Crystal  Symmetry  Case  Functional  Remark  Result  experimental value
Fe$_{2}$PdPt  I$\bar{4}$m2, No. 119  -  HSE06  doubtful: this method may have relaxed the cell to another structure than the given one  volume 14.4 A^3/atom  -
CsMg$_{4}$PAs$_{2}$  P4/mmm, No. 123  at 3 GPa  HSE06  -  theoretical VBM–CBM gap 1.71 eV  -
NaZnP  P$\bar{6}$m2, No. 187  -  AM05  -  theoretical VBM–CBM gap 0.53 eV  -
Al4P2AsSb  R3m  at 2 GPa  r²SCAN  -  volumetric change -2.480 %  -
Sc4Pd3AuAg4  Imm2  -  PBEsol  -  formation energy from the elements -0.60 eV/atom  -
K$_{2}$AcYSe$_{4}$  P2/m, No. 10  -  PBEsol  -  volume 30.9 A^3/atom  -
Cd3HgSn4S4  Cm  -  vdW-DF-cx  -  density of electronic states g(E) within roughly 0.4 eV on either side of the Fermi level 0.231 states/eV per atom  -
La$_{6}$InAgZn$_{4}$  I4/mmm, No. 139  +1.2% uniaxial strain along [001]  r²SCAN  -  lowest optical phonon frequency at Γ (imaginary shown as negative) 26.79 1/cm  -
Sr2Lu2Cu2Se3S3  Cm  +1.5% uniaxial strain along [010]  r²SCAN  -  length of lattice vector a 13.20 Å; lattice parameter b 4.021 Å; cell length c 10.23 Å; ρ 6.032 g/cm3; nearest-neighbor distance averaged over all atoms 2.537 Å; minimum distance from Lu to its nearest neighbors 2.680 Å  -
tricopper germanide  Pm$\bar{3}$m, No. 221  -  HSE06  doubtful: the k-mesh, or the interpolation on it, may be too coarse  density of electronic states g(E) within roughly 0.2 eV on either side of the Fermi level 0.237 states/eV per atom; mean magnitude of the group velocity on the Fermi surface 12.83 10⁵ m/s  -
GePtO4  P2/m  -  PBEsol  -  electron effective mass 2.03 m₀  -
InGaBi$_{2}$  P3m1, No. 156  -  PBEsol  -  c$_{44}$ 13.89 GPa; VRH Poisson's ratio 0.327; polycrystalline longitudinal elastic wave velocity v$_{l}$ 2.842 km/s; speed of sound (shear waves, polycrystal) 1.442 km/s; Debye characteristic temperature from elastic data 147.3 K  -
InZn$_{3}$GaSe$_{6}$  R3m, No. 160  -  PET-OMAD-S+D3(BJ) (machine-learned potential)  -  volume 22.7 A^3/atom  -
TaRhIr2  P4/mmm  -  r²SCAN  -  volume 14.7 A^3/atom  -
RbAu$_{3}$Se$_{2}$  P$\bar{3}$m1, No. 164  -  LDA  -  theoretical direct band gap 1.875 eV  -
beta-cristobalite-type germanium(IV) oxide  I$\bar{4}$2d, No. 122  +3% biaxial strain in the (001) plane  r²SCAN  -  volume 16.6 A^3/atom  unstrained GeO2 (P42/mnm): volume 9.23 Å³/atom (diffraction)
CuRh$_{3}$Al$_{4}$  Pmmm, No. 47  -  r²SCAN  -  volume 13.2 A^3/atom  -
rock salt tin antimonide  -  -  AM05  -  density of electronic states g(E) within roughly 0.4 eV on either side of the Fermi level 0.416 states/eV per atom  -
magnesium ditantalate  C2/m, No. 12  -  PBEsol  doubtful  hole effective mass m$_{h}$* harmonically averaged over directions 2.886 m₀  -
Heusler MnCo2Sb  Fm-3m  -  HSE06  -  formation energy from the elements -0.25 eV/atom  -
MAX-phase Zr$_{2}$InN  -  +0.75% uniaxial strain along [0001]  PBEsol  without LO-TO splitting  highest Γ-point phonon frequency 527 1/cm  -
Cu$_{3}$UO$_{4}$  I4/mmm, No. 139  -  r2SCAN+SOC  doubtful  density of electronic states g(E) within roughly 0.2 eV on either side of the Fermi level 0.180 states/eV per atom  -
FePd3  R-3m  -  PBEsol  -  magnetic moment per atom 1.05 μB per atom  FePd3 (Cu3Au type, Pm-3m): saturation moment per atom 1 μB (approximate value)
HgZn$_{2}$Te$_{3}$  C2, No. 5  -  LDA  -  formation energy from the elements -0.20 eV/atom  -